Computed values

intermetallic MgMnNi₄ (space group F4̄3m, #216) / r²SCAN / V/N 12.4 Å³/atom
KSbP2S6 (space group P21) / r²SCAN / V/N 25.7 Å³/atom [lab value: volume = 24.63 Å³/atom (293 K, diffraction)]
intermetallic BaU₂Au₆ (space group P6/mmm, #191) / GGA-PBE / V/N 24.2 Å³/atom
lithium lanthanum tin phosphide LiLaSnP₂ (space group Cmc2₁, #36) / r²SCAN / V/N 24.2 Å³/atom
B1 Mo1 Nd1 O6 (space group P2₁, #4) / r²SCAN+rVV10 / V/N 12.2 Å³/atom [lab value: B1 Mo1 Nd1 O6 (P21/c): volume = 12.36 Å³/atom (292 K, diffraction)]
B1 C1 Ca2 N1 (space group Cm, #8) / r²SCAN+rVV10 / V/N 14.2 Å³/atom
barium lutetium plutonium oxide Ba₂LuPuO₆ (space group C2/m, #12) / r²SCAN / V/N 15.9 Å³/atom
bismuth gold oxide BiAuO₂ (space group C2/c, #15) / r²SCAN / V/N 19.3 Å³/atom
tantalum molybdenum carbide TaMoC (space group Pna2₁, #33), non-spin-polarized / r²SCAN / V/N 13.1 Å³/atom
Rb2MnCoH6 (space group I4/mmm) / r²SCAN / V/N 12.6 Å³/atom
thallium niobium sulfide TlNbS₃ (space group Pnma, #62) / r²SCAN+rVV10 / V/N 22.9 Å³/atom
potassium silver oxide KAgO (space group Cmcm, #63) / r²SCAN / V/N 24.6 Å³/atom [lab value: KAgO (I-4m2): volume = 22.20 Å³/atom (diffraction)]
scandium nickel iridium boride ScNiIr₂B (space group P4/mbm, #127) / r²SCAN / V/N 12.6 Å³/atom
thallium gold bromide TlAuBr₃ (space group C2/m, #12) / r²SCAN+rVV10 / V/N 31.2 Å³/atom
melanothallite (Cu₂OCl₂) / r²SCAN / V/N 17.8 Å³/atom [lab value: volume = 17.38 Å³/atom (diffraction)]
Sr₂PaCmO₆ (space group P2₁/c, #14) / r²SCAN / V/N 16.1 Å³/atom
antimony pentachloride (SbCl₅) (space group P6₃/mmc, #194) / PBE+D3 / V/N 31.7 Å³/atom [lab value: volume = 32.43 Å³/atom (diffraction)]
YGaO3 (space group P63/mmc) / r²SCAN / V/N 12.4 Å³/atom
calcium manganese pyrophosphate (CaMnP₂O₇) (space group P1̄, #2) / r²SCAN+U / V/N 11.8 Å³/atom [lab value: volume = 11.81 Å³/atom (diffraction)]
KHCO3 (space group P-1) / r²SCAN+rVV10 / V/N 12.1 Å³/atom
Cl2 F8 Li2 Mn3 (space group Cm, #8) / r²SCAN / V/N 14.4 Å³/atom
F6 H1 Lu2 Na1 (space group I4̄, #82) / HSE / V/N 12.2 Å³/atom
Ge1 Mn2 S4 (space group Pnma, #62) / r²SCAN+rVV10 / V/N 19.9 Å³/atom [lab value: volume = 20.55 Å³/atom (diffraction)]
Sr2ZnWO6 (space group I4/m) / r²SCANh / V/N 12.4 Å³/atom [lab value: Sr2ZnWO6 (Fm-3m): volume = 12.59 Å³/atom (diffraction)]